Cl₂Cu₃H₆O₆Zn [P3̄m1, trigonal], neutral Zn(Cu) center, 36-atom supercell, elemental reference states | HSE06 (remark: doubtful: it includes the strain energy of another functional's geometry) | energy of formation -1.4 eV
Sc8AlInSe2S4 [C2/m] | r2SCAN | crystal density 4.134 g/cm3 | nearest-neighbor distance averaged over all atoms 2.647 Å | cell length a 13.37 Å | b lattice parameter 7.387 Å | c-axis length 7.869 Å | conventional-cell β 125.5 deg
RuPt [P4/mmm], (110) surface, 7.6 Å film | r²SCAN+rVV10 | DOS within ~0.2 eV of EF 1.483 states/eV per atom
CoMo₂Ni [I4/mmm, tetragonal] | r2SCAN | average volume per atom 13 Å³/atom
Cu₂Sc₃Zn [P3̄m1, trigonal], neutral v(Zn) center, 36 atoms/cell | HSE06 | DOS within ~0.4 eV of EF 0.547 states/eV per atom
PdNiF6 [R-3], (10-10) surface, 5.7 Å film | PBEsol | CBM depth below vacuum 7.8 eV
Fe₂MnRh₉ [P4/mmm, tetragonal] | PBEsol (remark: not the ground state) | DOS within ~0.4 eV of EF 1.212 states/eV per atom | spin polarization near the Fermi level 29.10 % | largest atomic spin magnetic moment 2.895 Bohr magnetons
Co₃Fe₃Ni₂Pt₂ [P4mm, tetragonal], neutral Co(Pt) center (next to 8 Ni and 4 Pt), 40-atom supercell, elemental reference states | PBEsol | energy of formation 0.4 eV
As₂K₂PbSn [P3m1, trigonal], neutral v(K) center (3-fold site), 24 atoms/cell | HSE06 (remark: doubtful: the moment doesn't fit the electron count, so bands are partly filled on this k-mesh) | calculated maximum gap around the Fermi energy 0.456 eV | calculated HOMO-LUMO gap 0.000 eV | total spin moment per cell 0.500 Bohr magnetons | largest atomic spin magnetic moment 0.038 Bohr magnetons
Al₃AsIn₃P₅ [P1, triclinic] | HSE06 | calculated maximum gap around the Fermi energy 2.212 eV | calculated HOMO-LUMO gap 2.212 eV
AlGe₂LaTi [I4̄m2, tetragonal], neutral Al(La) center, 25 atoms/cell | PBEsol | DOS within ~0.4 eV of EF 0.684 states/eV per atom
Pd₃S₈V₂, 2D slab | PBEsol | CBM depth below vacuum 5.1 eV
Bi₆Ca₄O₁₃ [Amm2, orthorhombic], neutral v(O) center (site 1 of 5), 46 atoms/cell | PBEsol | calculated maximum gap around the Fermi energy 1.293 eV | calculated HOMO-LUMO gap 1.293 eV [experiment: undoped Bi6Ca4O13 (Amm2): band gap = 2.82 eV (powder, diffuse reflectance)]
AlGaSSe [P3̄m1, trigonal], 2D slab, number of layers: 1 | HSE06+D3 | nearest-neighbor distance averaged over all atoms 2.385 Å | thickness between the outermost atoms 4.731 Å | cell length a 3.652 Å
(101)-oriented Al₂InNi₃ surface [P4/mmm, tetragonal], film thickness 11.1 Å | r2SCAN | calculated band gap Eg 0.0 eV
FeSi-type RuSi [P213], Te substituting for Ru, 1 in 16 | HSE06 (remark: doubtful) | total spin moment per cell 0.250 Bohr magnetons | largest atomic spin magnetic moment 0.110 Bohr magnetons